{"formula": "IrTa3O9", "sg": "P6_322", "xc": "r²SCANh", "remark": "without LO-TO splitting", "highest zone-center phonon [cm⁻¹]": 1004}
{"formula": "ScSbS3", "sg": "Pnma", "xc": "r²SCANh", "remark": "without LO-TO splitting", "highest zone-center phonon [cm⁻¹]": 339}
{"formula": "LiNb3O8", "sg": "P2_1/c", "xc": "r²SCANh", "remark": "without LO-TO splitting", "highest zone-center phonon [cm⁻¹]": 920}
{"formula": "Na3Mg6Al(PO4)6", "sg": "R-3c", "xc": "r²SCAN", "remark": "without LO-TO splitting", "highest zone-center phonon [cm⁻¹]": 1147}
{"formula": "GaVO4", "sg": "P212121", "xc": "r²SCAN", "remark": "without LO-TO splitting", "highest zone-center phonon [cm⁻¹]": 1013}
{"formula": "Sr2TiTa2WO12", "sg": "P3", "xc": "HSE", "remark": "without LO-TO splitting", "highest zone-center phonon [cm⁻¹]": 850}
{"formula": "AlBO3", "sg": "C2/c", "xc": "r²SCAN", "remark": "without LO-TO splitting", "highest zone-center phonon [cm⁻¹]": 1454}
{"formula": "ZrNbO3N", "sg": "P2_1/c", "xc": "HSE", "remark": "without LO-TO splitting", "highest zone-center phonon [cm⁻¹]": 823}
{"formula": "pyrochlore WO3", "xc": "r²SCAN", "remark": "without LO-TO splitting", "highest zone-center phonon [cm⁻¹]": 986}
{"formula": "LiLu2O2(BO3)", "sg": "Pbam", "xc": "HSE", "remark": "without LO-TO splitting", "highest zone-center phonon [cm⁻¹]": 1456}
{"formula": "BaGa2O4", "sg": "P-31m", "xc": "r²SCANh", "remark": "without LO-TO splitting", "highest zone-center phonon [cm⁻¹]": 876}
{"formula": "Na8Al4Ta3NbO20", "sg": "P2_1/m", "xc": "r²SCAN", "remark": "without LO-TO splitting", "highest zone-center phonon [cm⁻¹]": 925}
{"formula": "DyVO4", "sg": "I41/a", "xc": "r²SCAN", "remark": "without LO-TO splitting", "highest zone-center phonon [cm⁻¹]": 849, "experimental value": "highest zone-centre phonon 825 cm⁻¹ (Raman)"}
{"formula": "SrBeSiO(BO3)2", "sg": "R3", "xc": "r²SCAN", "remark": "without LO-TO splitting", "highest zone-center phonon [cm⁻¹]": 1360}
{"formula": "MgIn2GeN4", "sg": "Pc", "xc": "r²SCANh", "remark": "without LO-TO splitting", "highest zone-center phonon [cm⁻¹]": 733}
{"formula": "CuZnTiO4", "sg": "Imma", "xc": "r²SCAN", "remark": "without LO-TO splitting", "highest zone-center phonon [cm⁻¹]": 694}